Computed values

[GGA-PBEsol] HfWN2 (space group P-6m2, hexagonal): min. optical phonon freq. at Γ (imag. as negative) = 130.5 cm-1
[HSE] ordered Sc0.5In0.5N (space group P4/nmm, tetragonal): theoretical energy band gap = 1.55 eV
[r²SCAN] Al (space group Fm-3m), +0.8% biaxial strain in the (111) plane: resistivity ρ at 300 K = 2.2 micro-ohm cm [experiment: unstrained Al (Fm-3m): resistivity = 2.6 μΩ cm (bulk)]
[r²SCAN] RhTa3 (space group Pm-3m, cubic): V/N = 17.1 Å³/atom
[PET-OMAD-S (machine-learned potential)] LiAu2Al (space group Fm-3m): speed of sound (longitudinal, polycrystalline) = 3.561 km s⁻¹, speed of sound (shear waves, polycrystal) = 1.741 km s⁻¹, Debye temperature from elastic constants = 236.4 K
[PET-MAD-S 1.6 (machine-learned potential)] ScGaAl2N4 (space group P4mm), +1% uniaxial strain along [001]: V/N = 9.4 Å³/atom
[r²SCAN] Ag (metallic silver), +1.5% biaxial strain in the (001) plane: (ρλ)_ab = 8.509 10⁻¹⁶ Ω m², c-axis resistivity–mean free path product = 8.577 10⁻¹⁶ Ω m², E(ε) − E(0) = 1.781 meV atom⁻¹, average in-plane normal stress (+ tensile, − compressive) = 1.113 GPa
[GGA-PBEsol] V3Ge (space group Pm-3n, cubic), on the lattice of V3Sn: average DOS within approximately ±0.2 eV of the Fermi level = 1.524 states/eV per atom
[HSE] SrS (strontium monosulfide) (space group Fm-3m, cubic), on the lattice of BaS: theoretical minimum direct band gap = 3.878 eV [experiment: unstrained SrS (NaCl structure, Fm-3m): smallest direct gap = 4.83 eV (2 K, at X)]
[PET-OMat-S (machine-learned potential)] ordered GaP0.5As0.5 (space group R-3m, rhombohedral): formation energy from the elements = -0.02 eV atom⁻¹
[GGA-PBEsol] NiAs-type titanium monoarsenide: average DOS within approximately ±0.2 eV of the Fermi level = 0.818 states/eV per atom, free-carrier plasma energy averaged over all directions = 3.433 eV, ħω_p,ab = 3.004 eV, intraband plasma frequency ωp (E ∥ c) = 4.161 eV, product of resistivity and electron mean free path, averaged over directions = 13.11 10⁻¹⁶ Ω m², (ρλ)_ab = 17.01 10⁻¹⁶ Ω m²
[r²SCAN] VTiSi4 (space group F222, orthorhombic): average DOS within approximately ±0.2 eV of the Fermi level = 0.311 states/eV per atom, Voigt–Reuss–Hill shear modulus = 135.7 GPa, aggregate Young's modulus Y (VRH) = 319.9 GPa, free-carrier plasma energy averaged over all directions = 3.905 eV, product of resistivity and electron mean free path, averaged over directions = 18.93 10⁻¹⁶ Ω m², polycrystalline Poisson's ratio ν (Hill average) = 0.179
[r²SCAN] WSiC2 (space group R3m): formation energy from the elements = 0.24 eV atom⁻¹
[r²SCAN] Cr3Si-type Mo3Al: V/N = 15.1 Å³/atom
[GGA-PBE] L12 Ni3Ge: V/N = 11.5 Å³/atom
[HSE06@PBE] LiC (space group Immm, orthorhombic), at 8 GPa: theoretical minimum direct band gap = 4.217 eV
[GGA-PBE] TiSi2C3 (space group I-4m2, tetragonal), +2% biaxial strain in the (001) plane: electron effective mass = 0.31 m0
[GGA-PBEsol] Cu2RhPt (space group I4/mmm, tetragonal), on the lattice of Ru2RhPt: average nearest-neighbor distance = 2.675 Å, mean bond length between the Cu site and its 12 nearest neighbours = 2.690 Å
[GGA-PBEsol] LiYS2 (space group R-3m): Debye temperature from elastic constants = 380.6 K
[PET-OMat-S (machine-learned potential)] RuO2 (space group P42/mnm), +1% uniaxial strain along [110]: E(ε) − E(0) = 1.277 meV atom⁻¹, applied uniaxial stress (σ > 0 for tension) = 3.875 GPa
[r²SCAN] rutile-type magnesium dihydride: V/N = 10.1 Å³/atom [experiment: volume = 10.27 Å³/atom (diffraction)]
[optB88-vdW] ordered Ga0.5Al0.5N (space group P4/mmm, tetragonal): V/N = 9.2 Å³/atom
[GGA-PBEsol] CuAg3Br4 (space group Pm-3m, cubic): speed of sound (shear waves, polycrystal) = 1.296 km s⁻¹, Debye temperature from elastic constants = 156.3 K
[GGA-PBE] RuRhAgCu (space group F-43m, cubic): net magnetization = 0.31 μB/atom
[GGA-PBE] Zn4SeO3 (space group P-43m): V/N = 14.6 Å³/atom
[GGA-PBEsol] hexagonal close-packed lutecium: resistivity ρ at 300 K = 38.5 micro-ohm cm [experiment: resistivity = 58.2 μΩ cm (hexagonal, 290 to 300 K)]
[GGA-PBEsol] ordered Ga0.5Al0.5P (space group P3m1, trigonal): V/N = 20.2 Å³/atom
[GGA-PBEsol] Al2Cu (space group P-3m1, trigonal): average DOS within approximately ±0.2 eV of the Fermi level = 0.271 states/eV per atom, mean magnitude of the group velocity on the Fermi surface = 9.376 10⁵ m/s, free-carrier plasma energy averaged over all directions = 7.613 eV, ħω_p,ab = 8.266 eV, intraband plasma frequency ωp (E ∥ c) = 6.100 eV, product of resistivity and electron mean free path, averaged over directions = 9.976 10⁻¹⁶ Ω m²
[PBEsol on HSE06 bands + spin-orbit coupling] AlSb (aluminium antimonide), at 1 GPa: electron mobility averaged over all directions at 300 K = 352.7 cm2/V·s, hole mobility at 300 K averaged over x, y and z = 485.3 cm2/V·s [experiment: AlSb (F-43m) at ambient pressure: electron mobility = 200 cm²/(V s) (295 K, Hall mobility); AlSb (zincblende, F-43m) at ambient pressure: hole mobility = 0.04 m²/(V s), or 400 cm²/(V s) (298 K)]
[GGA-PBEsol] Mo2CGe (space group P63/mmc, hexagonal): formation energy from the elements = -0.17 eV atom⁻¹
[GGA-PBEsol] RbO2 (space group I4/mmm): density ρ = 3.455 g/cm3, cell length a = 4.072 Å, mean bond length between the Rb site and its 10 nearest neighbours = 2.912 Å [experiment: a = 4.215, c = 7.004 Å (293 K, X-ray powder diffraction); RbO2 (tetragonal, I4/mmm): density = 3 g/cm³ (298 K)]
[GGA-PBEsol] NaCl-type strontium monoselenide, +1.5% uniaxial strain along [001]: density ρ = 4.601 g/cm3, average nearest-neighbor distance = 3.092 Å, shortest center-to-vertex distance in the Se coordination polyhedron = 3.092 Å, distance from Se to its farthest first-shell neighbor = 3.144 Å, ⟨ε⊥⟩ = -0.180 % [experiment: unstrained SrSe (Fm-3m): density = 4.54 g/cm³]